When AsSbSc2 [R-3m, No. 166] is calculated with mBEEF, the density of states within about 0.2 eV of the Fermi energy is 0.154 states/eV per atom and the avg. Fermi velocity v_F is 6.625 10⁵ m/s. We ran DFT-PBEsol on L21 AlCo2Nb and found that its density of states within about 0.2 eV of the Fermi energy is 0.377 states/eV per atom, its avg. Fermi velocity v_F is 2.996 10⁵ m/s and its maximum local spin moment is 0.993 μ_B. In the lab, it shows an ordered moment of 0.67 μB (for Co). When ZrNiAuSi2 [I-4m2] (on the lattice of ZrNiCuSi2) is calculated with DFT-r2SCAN, the density of states within about 0.2 eV of the Fermi energy is 0.313 states/eV per atom, the Hill-averaged shear modulus G_H is 88.58 GPa, the Hill Young's modulus E_H is 238.3 GPa, the c11 is 323.0 GPa, the c12 is 192.3 GPa and the c13 is 225.4 GPa. We ran DFT (LDA) on CdInLi2 [Fm-3m, No. 225] and found that its density of states within about 0.2 eV of the Fermi energy is 0.263 states/eV per atom, its avg. Fermi velocity v_F is 12.77 10⁵ m/s, its Hill-averaged shear modulus G_H is 30.40 GPa, its Hill Young's modulus E_H is 75.31 GPa, its c11 is 65.29 GPa and its c12 is 39.43 GPa. When TiZrBi [P4/nmm] is calculated with DFT-HSE06, the density of states within about 0.2 eV of the Fermi energy is 0.860 states/eV per atom. When Co3Fe5 [Pmm2, No. 25] is calculated with DFT-PBEsol (remark: doubtful: it relaxed to a cell whose proportions differ from the given one's by over 8%), the density of states within about 0.2 eV of the Fermi energy is 1.256 states/eV per atom, the spin polarization around the Fermi energy is 13.89 % and the maximum local spin moment is 1.309 μ_B. When N4Ta2VW [P3m1, No. 156] is calculated with MVS, the density of states within about 0.2 eV of the Fermi energy is 0.238 states/eV per atom. We ran HSE12 on Cu2Ni5Ti [I4/mmm, No. 139] (+0.8% biaxial strain in the (001) plane) and found that its density of states within about 0.2 eV of the Fermi energy is 0.184 states/eV per atom, its E_strained − E_unstrained is 0.629 meV atom⁻¹ and its half-trace of the in-plane stress tensor (compression negative) is 1.100 GPa.